{"compound": "monoclinic BaCaMg4P4", "space_group": "P2/m, No. 10", "method": "r²SCAN", "effective mass of electrons [m₀]": 0.39}
{"compound": "monoclinic ordered Sn0.25Si0.75O2", "space_group": "C2/m, No. 12", "system": "-3% uniaxial strain along [010]", "method": "GGA-PBEsol", "longest Si–X distance (X = first-shell neighbor) [Å]": 1.910, "avg. transverse strain ε_T [%]": 0.995}
{"compound": "cubic Zn3Mn", "space_group": "Pm-3m, No. 221", "system": "on the lattice of Ni3Mn", "method": "SevenNet-0 (machine-learned potential)", "aggregate compressional wave velocity V_P [km/s]": 5.890, "S-wave velocity of the polycrystalline material [km/s]": 2.349, "Debye temperature from elastic constants [K]": 353.4}
{"compound": "19H-SiC", "system": "+4.5% uniaxial strain along [0001]", "method": "GGA-PBEsol", "avg. transverse strain ε_T [%]": -0.334}
{"compound": "tetragonal ordered ZnS0.5Se0.5", "space_group": "P-4m2, No. 115", "method": "HSE", "remark": "doubtful: it includes the strain energy of another functional's geometry", "total-energy difference E − E(ordered R3m) [meV/atom]": -2.522}
{"compound": "rhombohedral MgMn4S6", "space_group": "R-3, No. 148", "method": "GGA-PBE", "net magnetic moment μ [μ_B/atom]": 0.04}
{"compound": "β-InSe", "space_group": "P63/mmc, No. 194", "method": "PBE+D3(BJ)", "cell volume per atom [Å³/atom]": 29.2}
{"compound": "triclinic ReSSe", "space_group": "P-1, No. 2", "system": "+1% biaxial strain in the (001) plane", "method": "PBE+D3(BJ)", "effective mass of electrons [m₀]": 0.69}
{"compound": "bct Sn", "space_group": "I4/mmm", "system": "-1.2% biaxial strain in the (110) plane", "method": "LAK", "cell volume per atom [Å³/atom]": 29.6, "experimental value": "unstrained Sn (I4/mmm): volume = 29.51 Å³/atom (diffraction)"}
{"compound": "tetragonal Pb2AlNbO6", "space_group": "P4/mmm, No. 123", "method": "LAK", "orientationally averaged effective hole mass (harmonic average) [m₀]": 0.542}
{"compound": "trigonal MgHg5Se3Te3", "space_group": "P3m1, No. 156", "system": "on the lattice of MgCd5Se3Te3", "method": "GGA-PBEsol", "remark": "doubtful", "C13 [GPa]": 33.37, "C33 [GPa]": 74.19, "C44 [GPa]": 10.39}
{"compound": "tetragonal TiVO4", "space_group": "I-4m2, No. 119", "system": "at 8 GPa", "method": "GGA-PBE", "density of states N(E) averaged over approximately E_F ± 0.2 eV [states/eV per atom]": 0.482, "degree of spin polarisation around E_F [%]": 93.43, "largest local spin magnetic moment μ_spin [μ_B]": 1.071}
{"compound": "hexagonal TaW2MoS8", "space_group": "P-6m2, No. 187", "system": "+0.5% biaxial strain in the (0001) plane", "method": "PBE+D3(BJ)", "cell volume per atom [Å³/atom]": 17.8}
{"compound": "AlCu", "space_group": "R-3m", "method": "GGA-PBE", "a-axis lattice constant [Å]": 2.782, "c [Å]": 12.36, "mass per unit volume [g/cm^3]": 5.442, "average nearest-neighbor distance [Å]": 2.613, "minimum first-shell distance around Al [Å]": 2.613, "longest Al–X distance (X = first-shell neighbor) [Å]": 2.782, "experimental value": "AlCu (body-centered orthorhombic): density = 5.13 g/cm³"}
{"compound": "wurtzite GaN", "space_group": "P63mc, No. 186", "method": "optB88-vdW", "calculated E_g (direct) [eV]": 1.650, "experimental value": "band gap = 3.5 eV (wurtzite)"}
{"compound": "ZrGa2-type TiAl2", "system": "+2.4% uniaxial strain along [100], other dimensions held", "method": "PW91", "calculated electronic band gap [eV]": 0.00}
{"compound": "tetragonal TaO2H", "space_group": "P4/mmm, No. 123", "system": "on the lattice of TaO2F", "method": "revPBE", "remark": "doubtful", "orientationally averaged effective hole mass (harmonic average) [m₀]": 1.840}
{"compound": "rhombohedral Bi3AsSe3Te3", "space_group": "R3m, No. 160", "method": "r2SCAN+D4", "remark": "doubtful: it includes the strain energy of another functional's geometry", "ΔE_f [eV atom⁻¹]": -0.26}
{"compound": "GeSi3", "space_group": "R3m", "system": "+0.75% biaxial strain in the (0001) plane", "method": "GFN1-xTB (tight binding)", "remark": "without LO-TO splitting", "highest optical phonon frequency at Γ [cm-1]": 431, "experimental value": "Si0.75Ge0.25 (diamond-type random alloy, Fd-3m): highest zone-centre phonon = 502 cm⁻¹ (film, 300 K, Raman scattering)"}
{"compound": "orthorhombic TiTa2NbO8", "space_group": "Immm, No. 71", "system": "at 4 GPa", "method": "r²SCAN", "cell volume per atom [Å³/atom]": 11.3}
{"compound": "K4SnTe4", "space_group": "P-43m", "method": "GGA-PBE", "remark": "without LO-TO splitting", "highest optical phonon frequency at Γ [cm-1]": 176}
{"compound": "Al2SeS", "space_group": "P-6m2", "method": "PBE+D3(BJ)", "calculated E_g (direct) [eV]": 2.391}
{"compound": "monoclinic Co3PdGe4", "space_group": "Pm, No. 6", "method": "GGA-PBEsol", "ΔE_f [eV atom⁻¹]": -0.34}
{"compound": "cubic InAlO3", "space_group": "Pm-3m, No. 221", "method": "revPBE+D3", "density of states N(E) averaged over approximately E_F ± 0.2 eV [states/eV per atom]": 0.224}
{"compound": "Ba2ReCrO6", "space_group": "I4/mmm", "method": "PBE+U", "ΔE_f [eV atom⁻¹]": -2.62}
{"compound": "WMoS2Se2", "space_group": "P-6m2", "system": "-1% biaxial strain in the (0001) plane", "method": "GFN1-xTB (tight binding)", "elastic strain energy [meV/atom]": 2.264, "mean in-plane stress (negative in compression) [GPa]": -2.021}
{"compound": "P-AuBr", "method": "rev-vdW-DF2", "calculated E_g (direct) [eV]": 1.220}
{"compound": "trigonal SnPb2CGe2", "space_group": "P3m1, No. 156", "method": "GGA-PBEsol", "ΔE_f [eV atom⁻¹]": 0.74}
{"compound": "monoclinic LiAlSbNbO6", "space_group": "Pm, No. 6", "method": "HSE06@PBE", "calculated electronic band gap [eV]": 4.12}
{"compound": "PbSeO3", "system": "sheet, +3% biaxial strain in its plane", "method": "r2SCAN+SOC", "orientationally averaged effective hole mass (harmonic average) [m₀]": 2.480, "elastic strain energy [meV/atom]": 6.180, "mean normal membrane stress (tension positive) [N/m]": 0.792}
{"compound": "MnP-type PdSi", "space_group": "Pnma", "system": "+4.5% biaxial strain in the (010) plane", "method": "GGA-PBE", "calculated electronic band gap [eV]": 0.00, "experimental value": "unstrained PdSi (B31, Pnma): band gap = 0 eV (a metal, no gap)"}
{"compound": "InGaP2", "space_group": "P3m1", "system": "+1.6% biaxial strain in the (0001) plane, other dimensions held", "method": "GFN1-xTB (tight binding)", "remark": "without LO-TO splitting", "highest optical phonon frequency at Γ [cm-1]": 326, "experimental value": "unstrained InGaP2 (alloy, F-43m): highest zone-centre phonon = 372 cm⁻¹ (infrared transmission)"}